Computed values

LiBS2 (R3m) / HSE06@PBE / calculated Eg (direct) 2.139 eV
CdHg2ZnS4 (Cm), [010]–[100] shear strain: +4.5% / GGA-PBEsol / calculated Eg (direct) 0.203 eV
Ge2Si3 (C2/m), -2% biaxial strain in the (001) plane / r²SCAN / calculated Eg (direct) 1.105 eV
cubic AlN (F-43m), +2% isotropic strain within the (111) plane / GW (G0W0@PBE) / calculated Eg (direct) 5.259 eV; vs experimental value: AlN (F-43m): smallest direct gap 5.93 eV (film, spectroscopic ellipsometry)
LaBiAl2O6 (Fm-3m) / GGA-PBEsol / calculated Eg (direct) 2.159 eV
zinc-blende Si0.5Ge0.5 (F-43m), +2.4% isotropic strain within the (110) plane / HSE / calculated Eg (direct) 1.503 eV
cubic AlP, uniaxial [110] strain of +3.6% / GW (G0W0@PBE) / calculated Eg (direct) 3.620 eV; vs experimental value: unstrained AlP (cubic, F-43m): smallest direct gap 3.6 eV (4.2 K, at Γ point)
rock-salt CdS / GW (G0W0@PBE) / calculated Eg (direct) 2.623 eV; vs experimental value: CdS (wurtzite, P63mc): band gap 2.5 eV
LiPSe2 (Cc), +1.6% isotropic strain within the (100) plane / SCAN / calculated Eg (direct) 1.306 eV
SnZn3Ti4O12 (Im-3) / PBEsol+U / calculated Eg (direct) 1.647 eV
ordered CdS0.6Se0.4 (R3m), +1% isotropic strain within the (0001) plane / DFT-LDA / calculated Eg (direct) 0.518 eV
ordered W0.5Mo0.5O3, sheet / HSEsol / calculated Eg (direct) 3.326 eV